{"formula": "olivine-type Al₂MgS₄", "experiment": "band gap = 4.14 eV (single crystal, 300 K, optical energy gap)", "xc": "PBEsol+D3(BJ)", "theoretical widest gap near the Fermi level [eV]": 2.938, "theoretical gap between filled and empty levels [eV]": 2.938}
{"formula": "B₂InMn₂", "sg": "Cmmm, No. 65", "case": "(100) face, film 8.6 angstroms in thickness", "xc": "rev-vdW-DF2", "remark": "doubtful", "work function [eV]": 4.58}
{"formula": "Ga3AlAs4", "sg": "R3m", "case": "(11-20) surface, 10.0 Å film", "xc": "DFT (LDA)", "electron affinity [eV]": 4.37}
{"formula": "B2 BeCo", "experiment": "volume = 8.85 Å³/atom (diffraction)", "xc": "DFT-PBEsol", "volume [Å³ per atom]": 8.4}
{"formula": "Al₃AsPSb", "sg": "Cm, No. 8", "case": "(010) face, film 4.1 angstroms in thickness", "xc": "DFT-PBEsol", "electron affinity [eV]": 3.82}
{"formula": "AuCoZr₄", "sg": "I422, No. 97", "xc": "MACE-MPA-0 (machine-learned potential)", "lowest optical phonon at the zone centre (negative if imaginary) [cm⁻¹]": 56.08}
{"formula": "Ag₃Pd", "sg": "Pm3̄m, No. 221", "xc": "DFT-PBEsol", "density of states within about 0.4 eV of the Fermi level [states/eV per atom]": 0.272, "Drude plasma energy (mean over directions) [eV]": 7.310, "resistivity times mean free path, ρλ (mean over directions) [10⁻¹⁶ Ω m²]": 9.641, "energy of mixing from Ag and Pd in the Fm-3m structure [meV/atom]": -47.25}
{"formula": "Cs2SnBr2I4", "sg": "I4/mmm", "case": "(101) surface, 20.5 Å film", "xc": "PET-OMat-S (machine-learned potential)", "surface energy [J/m²]": 0.02}
{"formula": "Al₂As₂In₃P₃", "sg": "Cm, No. 8", "case": "neutral In vacancy defect (site 1 of 3), 30 atoms per supercell, pure elements as reference", "xc": "DFT-PBEsol", "defect formation energy [eV]": 3.71}
{"formula": "TaMo5", "sg": "Cmmm", "case": "(010) surface, 13.5 Å film", "xc": "DFT-PBE", "remark": "doubtful", "density of states within about 0.2 eV of the Fermi level [states/eV per atom]": 0.748}
{"formula": "CdHgTe2", "sg": "R3m", "case": "In substituting for Hg, 1 in 7", "xc": "DFT-r2SCAN", "lattice constant a [Å]": 4.668, "lattice constant c [Å]": 22.78, "mean distance from the doped site to its 4 nearest neighbours [Å]": 2.855, "change in volume per atom [%]": 1.150}
{"formula": "C₆Si₅Sn", "sg": "P3m1, No. 156", "case": "neutral C interstitial, 36-atom supercell", "xc": "DFT (LDA)", "net spin moment of the cell [μB]": 1.999, "largest spin moment on one atom [μB]": 0.697}
{"formula": "MoTe₄W", "sg": "P2₁/m, No. 11", "case": "Sb atom occupying a Te lattice site (site 1 of 4), with 6.25% antimony", "xc": "optB88-vdW", "density of states within about 0.4 eV of the Fermi level [states/eV per atom]": 0.322}
{"formula": "Pt₂STe", "sg": "P2₁/m, No. 11", "xc": "PET-OMAD-S (machine-learned potential)", "remark": "without LO-TO splitting", "top optical phonon [cm⁻¹]": 331}
{"formula": "NiPtRu₂", "sg": "P3m1, No. 156", "case": "(112̄0) face, film 8.1 angstroms in thickness", "xc": "PET-OMat-S (machine-learned potential)", "surface energy [J/m²]": 2.58}
{"formula": "hexagonal FeTe", "case": "(101̄0) face, film 14.3 angstroms in thickness", "experiment": "FeTe (P4/nmm): work function = 4.43 eV (film, 10 layers, (001) face, UPS)", "xc": "DFT-PBE", "work function [eV]": 4.64}
{"formula": "S₂Ti", "sg": "P3̄m1, No. 164", "case": "sheet, 1L", "xc": "DFT (LDA)", "work function [eV]": 5.99}
{"formula": "AuCuSn2", "sg": "P-3m1", "xc": "SevenNet-0 (machine-learned potential)", "elastic constant C44 [GPa]": 19.23}
{"formula": "CaGaGeH", "sg": "P3m1", "case": "(11-20) surface, 6.2 Å film", "xc": "LAK", "theoretical smallest direct gap [eV]": 0.700}
{"formula": "FeNi", "sg": "Pm3̄m, No. 221", "experiment": "FeNi (P4/mmm): volume = 11.49 Å³/atom (diffraction)", "xc": "WC", "volume [Å³ per atom]": 11.2}
{"formula": "TiSiO4", "sg": "Cmmm", "case": "(100) surface, 15.7 Å film", "xc": "DFT (LDA)", "ionization potential [eV]": 7.83}
{"formula": "AlAs₃GaIn", "case": "(010) film, t_film ≈ 10 Å, surface ∥ parent {100}_tet", "xc": "HSE06@PBE", "theoretical smallest direct gap [eV]": 1.548}
{"formula": "β-BMn", "case": "(001) face, film 8.1 angstroms in thickness", "xc": "PET-OMat-S (machine-learned potential)", "surface energy [J/m²]": 3.15}
{"formula": "AgCl₆InK₂", "sg": "Fm3̄m, No. 225", "xc": "PET-OMAD-S (machine-learned potential)", "energy of formation [eV per atom]": -1.36}